With HSE06, we obtain for MgAgF4 in P21/c (remark: doubtful: it includes the strain energy of another functional's geometry) an energy of formation of -2.30 eV/atom.

With HSE06, we obtain for In3S4 (indium sulfide) in Cmmm, No. 65 (remark: doubtful: it includes the strain energy of another functional's geometry) an energy of formation of -0.58 eV/atom.

Calculations on intermetallic CaAg2In in P63/mmc, No. 194 with SevenNet-l3i5 (machine-learned potential) yield an energy of formation of -0.33 eV/atom.

With HSE06, we obtain for intermetallic Ta3V3Co10 in Imm2, No. 44 (remark: doubtful: it includes the strain energy of another functional's geometry) an energy of formation of 0.24 eV/atom.

With MACE-MPA-0 (machine-learned potential), we obtain for Sc4FeGa3 in P4/mmm an energy of formation of -0.51 eV/atom.

With SevenNet-0 (machine-learned potential), we obtain for PdTeI in P42/mmc an energy of formation of -0.41 eV/atom.

Calculations on intermetallic HfTi2Zn3 in P4/mmm, No. 123 with HSE06 (remark: doubtful: it includes the strain energy of another functional's geometry) yield an energy of formation of -0.17 eV/atom.

Calculations on Pb4S3Te in Fmmm with r²SCAN yield an energy of formation of -0.59 eV/atom.

In the lab, Y2O3 (Ia-3) shows a formation enthalpy of -1900 kJ/mol (298 K). With LDA, we obtain for Gd2S3-type yttrium oxide (remark: doubtful: it includes the strain energy of another functional's geometry) an energy of formation of -3.85 eV/atom.

Calculations on Ag4Cd2Si2SeSTe6 in P1 with HSE06 yield an energy of formation of -0.32 eV/atom.

With MACE-MPA-0 (machine-learned potential), we obtain for Ni6SiS2 in I4mm, No. 107 an energy of formation of -0.38 eV/atom.

As measured, YbPb (P4/mmm) has a formation enthalpy of -116.9 kJ/mol (298 K, Knudsen effusion mass spectrometry). Calculations on intermetallic YbPb in P4/mmm, No. 123 with PBEsol yield an energy of formation of -0.54 eV/atom.

With PBEsol, we obtain for Ba5CaAs6 (barium calcium arsenide) in Amm2, No. 38 an energy of formation of -1.07 eV/atom.

Calculations on intermetallic TiNbMn4 in P-3m1, No. 164 with PBEsol yield an energy of formation of -0.26 eV/atom.

With LDA, we obtain for cesium auride oxide in P63/mmc, No. 194 (remark: doubtful: it includes the strain energy of another functional's geometry) an energy of formation of -0.83 eV/atom.

Calculations on IrAgPtNiAl4 in Amm2, No. 38 with vdW-DF2 (remark: doubtful: it includes the strain energy of another functional's geometry) yield an energy of formation of -0.49 eV/atom.

With SevenNet-0 (machine-learned potential), we obtain for LSO in P21/c, No. 14 an energy of formation of -3.44 eV/atom.

Calculations on ordered Ta0.5Nb2.5B4 in C2, No. 5 with r2SCAN+rVV10 (remark: doubtful: it includes the strain energy of another functional's geometry) yield an energy of formation of -0.86 eV/atom.

With r2SCAN+SOC, we obtain for Be6Hg2Mg3ZnTe12 in Cm (remark: doubtful: it includes the strain energy of another functional's geometry) an energy of formation of -0.49 eV/atom.

With rMS-RPBEl, we obtain for Li2BaMg2Si2 in R-3m (remark: doubtful: it includes the strain energy of another functional's geometry) an energy of formation of -0.30 eV/atom.

With vdW-DF2, we obtain for intermetallic MgScNi in P4/mmm, No. 123 (remark: doubtful: it includes the strain energy of another functional's geometry) an energy of formation of -0.33 eV/atom.

Calculations on ordered In0.8Al0.2P0.6Sb0.4 in I-4m2, No. 119 with AM05 (remark: doubtful: it includes the strain energy of another functional's geometry) yield an energy of formation of -0.14 eV/atom.

With vdW-DF2, we obtain for RuCo3Ni2Cu2 in P-1 (remark: doubtful: it includes the strain energy of another functional's geometry) an energy of formation of 0.19 eV/atom.

With HSE06, we obtain for intermetallic Pd4CuIn in C2/m, No. 12 (remark: doubtful: it includes the strain energy of another functional's geometry) an energy of formation of -0.45 eV/atom.

With r2SCAN+rVV10, we obtain for manganese monogermanide in P6/mmm, No. 191 (remark: doubtful: it includes the strain energy of another functional's geometry) an energy of formation of -0.15 eV/atom.

With HSE06, we obtain for W2RuSe4 in P-1 an energy of formation of -0.58 eV/atom.

With SOGGA, we obtain for Co5NiGa6 in Cmmm (remark: doubtful: it includes the strain energy of another functional's geometry) an energy of formation of -0.39 eV/atom.

Calculations on ordered Hg0.5Zn0.5S0.5Te0.5 in P2, No. 3 with mBEEF (remark: doubtful: it includes the strain energy of another functional's geometry) yield an energy of formation of -0.25 eV/atom.

With PBEsol, we obtain for Cs2CuAuCl6 (cesium copper gold chloride) in I4/mmm, No. 139 an energy of formation of -1.18 eV/atom.

Calculations on Ca2Cu3O5 (calcium copper oxide) in Cmmm, No. 65 with HSE06 (remark: doubtful: it includes the strain energy of another functional's geometry) yield an energy of formation of -1.45 eV/atom.

With HSE06, we obtain for ordered Hg0.5Zn0.5Se0.5Te0.5 in Pmn21, No. 31 (remark: doubtful: it includes the strain energy of another functional's geometry) an energy of formation of -0.50 eV/atom.

With r2SCAN+SOC, we obtain for intermetallic LaZn2In in Pmma, No. 51 an energy of formation of -0.45 eV/atom.